Calculated properties

PtPd3Ni2Si3 [Amm2], -0.75% isotropic strain within the (001) plane by DFT-r2SCAN => cell length a 3.548 Å, b 10.47 Å, c-axis lattice parameter 6.350 Å, calculated density 10.08 g cm⁻³, mean NN distance 2.354 Å, minimum first-shell distance around Pd 2.399 Å
Ca4TiRuO8 [Cmmm] by DFT-PBEsol => V/N 12.3 Å³ per atom
MgLa3Ru [Pm-3m], on the lattice of MgLa3Fe by WC => density of states within about 0.2 eV of the Fermi energy 0.973 states/eV per atom
CdZn2STe2 [C222], +2% (001) biaxial strain, out-of-plane dimension fixed by MS-B86bl => density of states within about 0.2 eV of the Fermi energy 0.011 states/eV per atom
Zr4N2O5 [I4cm], +2% isotropic strain within the (110) plane by DFT-r2SCAN => V/N 12.2 Å³ per atom
CrMnSe4 [C2/m] by DFT-PBEsol => net magnetic moment μ 0.87 Bohr magnetons per atom
Ti5In4Si [P4/mmm] by DFT (LDA) => density of states within about 0.2 eV of the Fermi energy 0.806 states/eV per atom
SbGa3N4 [Cm] by PET-OMat-S (machine-learned potential) => formation energy per atom -0.03 eV/atom
La2Pd3Au4 [Fmmm] by DFT-PBEsol => density of states within about 0.2 eV of the Fermi energy 0.395 states/eV per atom
CsRhS2 [R3m] by DFT-r2SCAN => electron band mass 0.52 m_0
Ca2PbCl6 [P-31c] by DFT (LDA) (remark: doubtful: it includes the strain energy of another functional's geometry) => E − E(P-31m order, 67% unlike pairs) -0.662 meV atom⁻¹
MgSb2O6 [P-31m] by PBEsol+D3(BJ) (remark: doubtful: it includes the strain energy of another functional's geometry) => formation energy per atom -1.85 eV/atom; vs measured: MgSb2O6 (bystromite (tetragonal), P42/mnm): formation enthalpy -1743 kJ/mol (powder, 298.15 K, high-temperature oxide melt solution calorimetry)
CoNi2Ag3Pt6 [Pm] by DFT-PBEsol => formation energy per atom 0.06 eV/atom
SiBiSe3 [R-3] by r²SCAN+D3(BJ) => electron band mass 0.19 m_0
Pt2Pd3Ni3 [Pmmm] by GAM => net magnetic moment μ 0.55 Bohr magnetons per atom
La2OsRhSi4 [Amm2], -1% uniaxial strain along [100] by PET-OMAD-S (machine-learned potential) => V/N 18.4 Å³ per atom
TaWCSi [R3m] by MACE-MPA-0 (machine-learned potential) (remark: without LO-TO splitting) => top zone-centre optical mode 444 cm^-1
Ba3CaS4 [Pmma] by DFT-PBEsol => relative energy E_rel (reference: P4/mmm ordering) -1.871 meV atom⁻¹
Ca2AsI [P3m1] by DFT-PBEsol => V/N 33.3 Å³ per atom; vs measured: Ca2AsI (R-3m): volume 31.10 Å³/atom (diffraction)
Ti3AlN2 MAX phase by SevenNet-l3i5 (machine-learned potential) => elastic tensor component C44 88.48 GPa, Poisson's ratio (Voigt–Reuss–Hill average) 0.284, speed of sound (longitudinal, polycrystalline) 8.409 km/s, S-wave velocity of the polycrystalline material 4.615 km/s, Debye temperature derived from elastic moduli 669.3 K
KAgCrO4 [I-4] by vdW-DF2 => V/N 21.4 Å³ per atom
Ir4Mn [C2/m] by rMS-RPBEl => net magnetic moment μ 0.00 Bohr magnetons per atom
BaIrPb [P4/nmm], under 4 GPa pressure by PBEsol+SOC => density of states within about 0.2 eV of the Fermi energy 0.717 states/eV per atom
Rh4Sb4SeS3 [R3], +1.5% isotropic strain within the (0001) plane by SCAN+rVV10 => harmonic average of the effective mass of holes over crystal directions 0.376 m_0
CdAl4As2P2S [Pm], +1.5% isotropic strain within the (001) plane by MACE-MPA-0 (machine-learned potential) => V/N 23.1 Å³ per atom
Zr2TaSb [P4/mmm] by RPA@r²SCAN => formation energy per atom -0.41 eV/atom
Zr2Ru6C [Fm-3m] by PET-MAD-S 1.6 (machine-learned potential) => speed of sound (longitudinal, polycrystalline) 5.471 km/s, S-wave velocity of the polycrystalline material 2.492 km/s, Debye temperature derived from elastic moduli 345.0 K
Co5Ni4 [I4/mmm] by SevenNet-l3i5 (machine-learned potential) => formation energy per atom -0.04 eV/atom
Ru2MoCrN4 [P-6m2] by DFT-r2SCAN => calculated density 8.980 g cm⁻³, mean NN distance 2.080 Å, cell length a 2.812 Å, c-axis lattice parameter 10.97 Å, average distance from the Ru site to its 6 nearest neighbors 2.188 Å
Ta4RuFe3 [P4/mmm] by PET-OMat-S (machine-learned potential) => Hill-averaged shear modulus G_H 67.76 GPa, Young's modulus E in the Hill approximation 184.2 GPa, elastic tensor component C11 310.7 GPa, elastic tensor component C12 163.9 GPa, elastic tensor component C13 178.7 GPa, elastic tensor component C33 301.4 GPa
orthorhombic divanadium pentoxide [Pmmn], strained +2.25% in shear between [010] and [001] by AM05 => theoretical direct gap E_g,dir 1.989 eV; vs measured: unstrained V2O5 (Pmmn): smallest direct gap 2.3 eV (powder, diffuse reflectance)
CrNiF6 [R-3], -1% isotropic strain within the (0001) plane by DFT-HSE06 => V/N 12.1 Å³ per atom